Calculated properties

Compound, Space group, System, Theory, Remark, Result, measured
rhombohedral B3NbO13Ti3, R3, -, r2SCAN meta-GGA, -, formation energy -2.87 eV per atom, -
ScAsSe2S, Pnma, -, "HSE06 with spin-orbit coupling where it matters, over all directions", -, mean electron effective mass 0.65 electron masses, -
hexagonal C3MgMo2, P63/mmc, -, DFT (PBEsol), -, shear modulus 123 GPa; Young's modulus 317 GPa, -
orthorhombic MoSi2, Pnma, -, Boltzmann equation in r2SCAN, -, "share of the lattice thermal conductivity that is tunnelling between modes at 300 K by the Boltzmann equation in r2SCAN 0.64 %; mean width of the phonons, as a share of their frequency, at 300 K by the Boltzmann equation in r2SCAN 0.21 %", -
cubic Al12Cu12Sc5, I-43m, -, DFT (PBEsol), -, net magnetic moment 0.00 μB per atom, -
cubic Hf3Ni2Sc, Fd-3m, -, r2SCAN meta-GGA, -, computed band gap 0.00 eV, -
tetragonal AgAlMg2Se4, I-42m, -, r2SCAN+rVV10, -, volume 25.2 Å³ per atom, -
2H-TaTe2, P63/mmc, -, r2SCAN+D4, -, density 8.60 g/cm³; energy above competing phases 20 meV/atom, TaTe2 (C2/m): density = 9.4 g/cm³
rhombohedral Ge4Li3MoNb3Ru4, R3m, temperature: 300, r2SCAN meta-GGA, -, lattice thermal conductivity in its best direction at 300 K by the Boltzmann equation in r2SCAN 19.79 W/(m K); mean lattice thermal conductivity with one isotope of each element at 300 K by the Boltzmann equation in r2SCAN 19.98 W/(m K); share of the heat-carrying phonons' scattering that is by four-phonon collisions at 300 K by the Boltzmann equation in r2SCAN 4.6 %; free path beyond which half of the heat is carried at 300 K by the Boltzmann equation in r2SCAN 51.9 nm; lattice thermal conductivity along a at 300 K by the Boltzmann equation in r2SCAN 19.79 W/(m K); lattice thermal conductivity along b at 300 K by the Boltzmann equation in r2SCAN 19.79 W/(m K), -
triclinic BaHf2KPb2S12TaTi, P-1, -, r2SCAN meta-GGA, -, shear modulus 25 GPa; Young's modulus 62 GPa, -
CaTa2S4, Pnnm, "carriers: electrons, per-atom: 0.05", r2SCAN meta-GGA, -, superconducting temperature with 0.05 electrons per atom in r2SCAN 0.2 K; superconducting temperature by anisotropic theory with 0.05 electrons per atom in r2SCAN 0.2 K; electron-phonon coupling λ with 0.05 electrons per atom in r2SCAN 0.34; logarithmic mean energy of the phonons that couple with 0.05 electrons per atom in r2SCAN 17.5 meV, -
rhombohedral Al3O7P, R3m, -, r2SCAN meta-GGA, -, density 3.34 g/cm³; energy above competing phases 18 meV/atom; cohesive energy 6.14 eV/atom, -
cubic AlGa3N4, P-43m, -, HSE06 hybrid DFT, -, volume 11.1 Å³ per atom, -
monoclinic Au3PdTi, Cm, -, DFT-LDA, -, formation energy -0.46 eV per atom, -
trigonal As2O6Tl, P-31m, -, r2SCAN+rVV10, -, bulk modulus 128 GPa, -
monoclinic AgCuO2, C2/m, -, Boltzmann equation in r2SCAN+U, without scattering by electrons, ratio of the best direction's lattice thermal conductivity to the worst's at 300 K by the Boltzmann equation in r2SCAN+U 16.07; lattice thermal conductivity in its worst direction at 300 K by the Boltzmann equation in r2SCAN+U 1.58 W/(m K); mean lattice thermal conductivity at 300 K by the Boltzmann equation in r2SCAN+U 11.10 W/(m K), -
orthorhombic As3NaSi3, Cmc21, -, HSE06 hybrid DFT, -, computed least direct gap 1.68 eV, -
trigonal Mg4NO5Ti2, P-3m1, -, r2SCAN meta-GGA, -, density 4.21 g/cm³; energy above competing phases 13 meV/atom; cohesive energy 5.69 eV/atom; states at Fermi level 0.13 per eV per atom, -
BeGaNS, P3m1, "temperature: 300, grain: 20, mass of: N, mass: 31.0", "Boltzmann equation in r2SCAN, with N's mass set to 31", -, "mean lattice thermal conductivity in grains of 20 nm at 300 K by the Boltzmann equation in r2SCAN, with one element's mass changed 11.06 W/(m K)", -
monoclinic B2O6ScTi, P2/c, -, HSE06 hybrid DFT, -, formation energy -3.00 eV per atom, -
(130)-oriented orthorhombic Ge3O8Si surface, Immm, -, r2SCAN meta-GGA, -, surface energy 1.44 J/m², -
hexagonal B8MnTi3, P6/mmm, -, "r2SCAN, at 300 K with vibrations", -, volume at 300 K with vibrations by r2SCAN 8.44 Å³ per atom, -
rhombohedral RuSe6Si2Ti, R3, -, HSE06 hybrid DFT, -, computed least direct gap 1.55 eV, -
AgNiCoO4, P2/m, -, HSEsol, -, computed band gap 1.50 eV, -
Si17C18, R3, -, r2SCAN meta-GGA, -, "electronic permittivity 6.66; lowest optical vibration at Γ 172 cm⁻¹; highest vibration at Γ, with the longitudinal shift 981 cm⁻¹; mean frequency of the polar vibrations 805 cm⁻¹", -
orthorhombic BaBi4O15Sn4, Cmc21, -, r2SCAN meta-GGA, -, formation energy -1.70 eV per atom, -
Bi3SbO7, P-1, -, HSE06 hybrid DFT, -, computed least direct gap 3.61 eV, "band gap = 2.71 eV (powder, UV-vis diffuse reflectance)"
hexagonal Ba3MgS3Te2, P63/m, -, HSE06 hybrid DFT, -, computed least direct gap 1.25 eV, -
rhombohedral In6S4Se3, R3, -, r2SCAN meta-GGA, -, shear modulus 26 GPa; Young's modulus 67 GPa, -
CaSnTe2, P4/mmm, (001) surface, r2SCAN+rVV10, -, surface energy 0.41 J/m², -
tetragonal BeMgTe2, I-42d, temperature: 300, Boltzmann equation in r2SCAN+rVV10, -, "mean lattice thermal conductivity in r2SCAN with dispersion forces at 300 K 15.3 W/(m K); lattice thermal conductivity in its worst direction at 300 K by the Boltzmann equation in r2SCAN 14.08 W/(m K); ratio of the best direction's lattice thermal conductivity to the worst's at 300 K by the Boltzmann equation in r2SCAN 1.13; mean width of the phonons, as a share of their frequency, at 300 K by the Boltzmann equation in r2SCAN 0.48 %; share of the lattice thermal conductivity that is tunnelling between modes at 300 K by the Boltzmann equation in r2SCAN 0.74 %", -
trigonal As2MgZn2, P-3m1, -, HSEsol, -, net magnetic moment 0.00 μB per atom, -